First-principles data

We ran HSE06 on As14CrCs10I2O4 (space group P1) and found that its calculated least direct gap is 1.35 eV and its calculated band gap with spin-orbit coupling is 1.34 eV.
When CdHgO2 (space group R-3m) is calculated with HSE06, the calculated least direct gap is 1.93 eV.
We ran r²SCAN+U on KV4O8(PO4)·4H2O (space group P2/c) and found that its calculated least direct gap is 1.60 eV.
We ran HSE06 on zirconium oxide (ZrO2) (space group I4/mmm) and found that its calculated least direct gap is 4.84 eV and its calculated band gap with spin-orbit coupling is 4.27 eV. Experiment gives ZrO2 (monoclinic, P21/c) a smallest direct gap of 5.3 eV (electron energy loss spectroscopy). Experiment gives ZrO2 (phase not stated) a band gap of 5.8 eV.
When PtS2Sn (space group P2_1/c) is calculated with r²SCAN+rVV10, the calculated least direct gap is 0.68 eV.
We ran r2SCAN on Ca3ScAlSb4 (space group P41) and found that its calculated least direct gap is 0.19 eV.
When Cd2Na6O8 (space group P3m1) is calculated with HSE06, the calculated least direct gap is 1.84 eV and the calculated band gap with spin-orbit coupling is 1.83 eV.
We ran HSE06+D3 on iron dibromide (FeBr2) (space group Pnnm) and found that its calculated least direct gap is 3.68 eV and its density is 5.02 g/cm³. Experiment gives FeBr2 (CdI2 type, P-3m1) a density of 4.64 g/cm³.